DFT results

In2PAs [R3m], +1% biaxial strain in the (0001) plane / r²SCAN / volume 27.5 Å³ per atom
cubic PdAl [P2_13], +1% biaxial strain in the (001) plane / PET-MAD-S 1.6 (machine-learned potential) / energy relative to the unstrained cell 2.172 meV/atom / mean in-plane stress, positive in tension 2.394 GPa
stannite Ag2CdGeSe4 / r²SCAN / calculated band gap 0.29 eV
AlN [F-43m], +1.2% shear strain between [001] and [110] / MEAM (force field) (remark: without LO-TO splitting) / highest zone-center phonon 806 cm⁻¹; vs experiment: AlN (F-43m): highest zone-centre phonon = 646 cm⁻¹ (film, infrared spectroscopic ellipsometry)